Cu<sub>2</sub>MgO<sub>4</sub>Ti (P-6m2) / PET-OMat-S (machine-learned potential) / elastic constant C44: 36.66 GPa
ordered Nb<sub>0.5</sub>Ta<sub>0.5</sub>N (P-6m2) / MACE-MPA-0 (machine-learned potential) / elastic constant C44: 157.2 GPa / Poisson's ratio (Hill average): 0.279 / longitudinal speed of sound in a polycrystal: 7.065 km/s / transverse speed of sound in a polycrystal: 3.913 km/s / elastic Debye temperature: 586.6 K
ordered In<sub>1.25</sub>Al<sub>0.75</sub>NP (P3m1) / PET-OMAD-S+D3(BJ) (machine-learned potential) / elastic constant C44: 30.53 GPa / Poisson's ratio (Hill average): 0.345 / Vickers hardness (empirical estimate): 5.268 GPa / longitudinal speed of sound in a polycrystal: 5.507 km/s / transverse speed of sound in a polycrystal: 2.678 km/s / elastic Debye temperature: 343.0 K
Si<sub>7</sub>Sn<sub>5</sub> (P3m1) / SevenNet-l3i5 (machine-learned potential) / elastic constant C44: 23.98 GPa / Poisson's ratio (Hill average): 0.304 / Vickers hardness (empirical estimate): 3.976 GPa / longitudinal speed of sound in a polycrystal: 4.748 km/s / transverse speed of sound in a polycrystal: 2.521 km/s / elastic Debye temperature: 281.7 K
Al<sub>4</sub>NP<sub>3</sub> (P-43m) / DFT-PBEsol / elastic constant C44: 70.19 GPa / Poisson's ratio (Hill average): 0.277 / Vickers hardness (empirical estimate): 8.260 GPa / longitudinal speed of sound in a polycrystal: 8.305 km/s / transverse speed of sound in a polycrystal: 4.616 km/s / elastic Debye temperature: 591.0 K
CoPdSi<sub>2</sub> (P4/mmm) / MACE-MPA-0 (machine-learned potential) (remark: doubtful: it relaxed to a cell whose proportions differ from the given one's by over 8%) / elastic constant C44: 1.85 GPa / Poisson's ratio (Hill average): 0.460
F<sub>6</sub>Li<sub>2</sub>Mn (P4<sub>2</sub>/mnm) / DFT (r2SCAN) / elastic constant C44: 33.48 GPa / largest spin moment on one atom: 2.440 μB / Poisson's ratio (Hill average): 0.263 / longitudinal speed of sound in a polycrystal: 5.542 km/s / transverse speed of sound in a polycrystal: 3.144 km/s / elastic Debye temperature: 481.6 K
Eu3STe2 (P-3m1) / DFT-PBE / elastic constant C44: 37.52 GPa / largest spin moment on one atom: 6.817 μB / Poisson's ratio (Hill average): 0.215 / longitudinal speed of sound in a polycrystal: 3.365 km/s / transverse speed of sound in a polycrystal: 2.027 km/s / elastic Debye temperature: 211.7 K
CdMn<sub>2</sub>PdSb<sub>2</sub> (R3m) / PET-OMat-S (machine-learned potential) (remark: not the ground state) / elastic constant C44: 6.61 GPa
AlAsIn<sub>2</sub>P<sub>2</sub> (P-3m1) / PET-MAD-S 1.6 (machine-learned potential) / elastic constant C44: 50.19 GPa
ordered Sn<sub>0.5</sub>Ge<sub>0.5</sub> (R-3m) / GFN1-xTB (tight binding) / elastic constant C44: 19.03 GPa
Ag<sub>5</sub>Pt (P-3m1) / EAM (force field) / elastic constant C44: 29.15 GPa / Poisson's ratio (Hill average): 0.359 / longitudinal speed of sound in a polycrystal: 3.677 km/s / transverse speed of sound in a polycrystal: 1.724 km/s / elastic Debye temperature: 227.4 K
Fe<sub>2</sub>Ni<sub>9</sub>Pt (P4/mmm) / PET-OMat-S (machine-learned potential) / elastic constant C44: 124.4 GPa
In2Ga3N5 (R3m) / SevenNet-l3i5 (machine-learned potential) / elastic constant C44: 54.16 GPa
face-centered cubic Rh / DFT (r2SCAN) / elastic constant C44: 193.8 GPa / Poisson's ratio (Hill average): 0.260 / longitudinal speed of sound in a polycrystal: 6.325 km/s / transverse speed of sound in a polycrystal: 3.604 km/s / elastic Debye temperature: 497.6 K [measured: C44 184 GPa (single crystal), Poisson's ratio 0.26 (fcc), longitudinal speed of sound 6190 m/s (fcc, 293 K), transverse speed of sound 3470 m/s, Debye temperature 480 K (compiled low-temperature limit)]
Fe3CoNi2 (P3m1) / PET-OMat-S (machine-learned potential) / elastic constant C44: 83.23 GPa / Poisson's ratio (Hill average): -0.011 / longitudinal speed of sound in a polycrystal: 4.614 km/s / transverse speed of sound in a polycrystal: 3.280 km/s / elastic Debye temperature: 482.2 K
AlN<sub>3</sub>Sc<sub>2</sub> (P-3m1), on the lattice of Sc2GaN3 / PET-OMat-S (machine-learned potential) / elastic constant C44: 108.0 GPa / Poisson's ratio (Hill average): 0.233 / longitudinal speed of sound in a polycrystal: 8.966 km/s / transverse speed of sound in a polycrystal: 5.291 km/s / elastic Debye temperature: 785.8 K
AlLa<sub>2</sub>O<sub>6</sub>Ru (P4/mmm) / MACE-MPA-0 (machine-learned potential) / elastic constant C44: 42.72 GPa / Poisson's ratio (Hill average): 0.356 / longitudinal speed of sound in a polycrystal: 6.495 km/s / transverse speed of sound in a polycrystal: 3.074 km/s / elastic Debye temperature: 451.0 K
BrNPt<sub>2</sub> (P-4m2) / MACE-MPA-0 (machine-learned potential) (remark: doubtful: it relaxed to a cell whose proportions differ from the given one's by over 8%) / elastic constant C44: 9.79 GPa / Poisson's ratio (Hill average): 0.409
BaFSbZn (P4/nmm) / DFT-PBE / elastic constant C44: 7.34 GPa / Poisson's ratio (Hill average): 0.358 / longitudinal speed of sound in a polycrystal: 3.193 km/s / transverse speed of sound in a polycrystal: 1.502 km/s / elastic Debye temperature: 172.9 K
FNi<sub>2</sub>ScSe<sub>3</sub> (P-6m2) / PET-OMat-S (machine-learned potential) / elastic constant C44: 33.68 GPa / Poisson's ratio (Hill average): 0.325 / longitudinal speed of sound in a polycrystal: 4.728 km/s / transverse speed of sound in a polycrystal: 2.407 km/s / elastic Debye temperature: 312.1 K
ordered Sn<sub>0.375</sub>Si<sub>0.625</sub> (P3m1) / PET-OMAD-S (machine-learned potential) / elastic constant C44: 28.33 GPa / Poisson's ratio (Hill average): 0.277 / Vickers hardness (empirical estimate): 4.996 GPa / longitudinal speed of sound in a polycrystal: 5.099 km/s / transverse speed of sound in a polycrystal: 2.834 km/s / elastic Debye temperature: 321.3 K
CsCl-type AgLi (Pm-3m) / AM05 / elastic constant C44: 35.33 GPa / Poisson's ratio (Hill average): 0.371
C<sub>2</sub>SiTi (P3m1) / PET-OMAD-S (machine-learned potential) / elastic constant C44: 43.62 GPa / Poisson's ratio (Hill average): 0.315 / longitudinal speed of sound in a polycrystal: 8.888 km/s / transverse speed of sound in a polycrystal: 4.617 km/s / elastic Debye temperature: 679.4 K